compound  space group  case  experimental value  theory  remark  result
Ta2Al  I4/mcm  (101) surface, 13.9 Å film  -  DFT-HSE06  -  work function 4.1 eV
LaPtGe3  P2/m  -  -  DFT-PBEsol  -  lowest ω_opt(Γ) (< 0 if imaginary) -59.38 cm^-1
iron monoboride  Cmcm  Si replacing Fe, 1/12 substitution  -  DFT-HSE06  -  mean density of states in a window of roughly ±0.4 eV centred on E_F 0.223 states/eV per atom; spin polarisation near the Fermi level -14.46 %; total magnetic moment per cell 28.91 μB; largest single-site spin moment (m_max) 2.949 μB
InSbSe2  R-3m  (11-20) surface, slab thickness = 18.7 Å  -  r²SCAN+rVV10+SOC  doubtful: it includes the strain energy of another functional's geometry  specific surface energy 0.4 J/m2
Al6As5Sb  P-4m2  P substituting for As (site 3 of 3), 1 in 20  -  DFT-r2SCAN  -  substitution energy -0.2 eV
TiNb2C  P6_3/mmc  (10-10) surface, slab thickness = 13.3 Å  -  DFT-HSE06  doubtful: it includes the strain energy of another functional's geometry  specific surface energy 2.7 J/m2
monoclinic aluminum niobate  -  Sn replacing Nb, 25% Sn-doped  -  WC  -  total magnetic moment per cell 1 μB; largest single-site spin moment (m_max) 0.411 μB
MnCoPd6  P4/mmm  neutral Pd-site vacancy (next to 4 Mn and 8 Pd), supercell of 32 atoms  -  HSE12s  -  mean density of states in a window of roughly ±0.4 eV centred on E_F 0.467 states/eV per atom; spin polarisation near the Fermi level -45.76 %; total magnetic moment per cell 33.79 μB; largest single-site spin moment (m_max) 4.576 μB
Ta2Mo  I4/mmm  (110) surface, 6.8 Å film  -  DFT-PBEsol  -  mean density of states in a window of roughly ±0.2 eV centred on E_F 1.031 states/eV per atom
CrMoCN  P-3m1  neutral N interstitial, 32-atom cell, from the pure elements  -  mBEEF  doubtful: it includes the strain energy of another functional's geometry  formation energy 3.5 eV
RbO4Br  Pnma  (100) surface, slab thickness = 14.1 Å  -  DFT-r2SCAN  -  electron affinity (EA) 3.1 eV
NbS2H  R3m  nanosheet, 1L  -  DFT (LDA)  -  electron affinity (EA) 4.5 eV
LaSc3Al8  P3m1  neutral La on the Sc site (next to 12 Al, 3 La and 1 Sc), supercell of 36 atoms  -  DFT (LDA)  -  mean density of states in a window of roughly ±0.4 eV centred on E_F 0.574 states/eV per atom
Cu3VS4  I-42m  -  Cu3VS4 (P-43m): band gap = 1.55 eV (powder, optical spectroscopy)  DFT-HSE06  doubtful: the run may have ended in a false, metastable or unconverged electronic or spin state  calculated widest DOS gap near the Fermi level E_F 0.853 eV; calculated electronic gap between occupied and empty levels 0.853 eV
TiTa8  I4/mmm  (100) surface, 14.7 Å film  -  DFT-HSE06  -  mean density of states in a window of roughly ±0.2 eV centred on E_F 0.915 states/eV per atom
YSc2S3  P-3m1  (11-20) surface, slab thickness = 5.6 Å  -  DFT-HSE06  -  work function 2.5 eV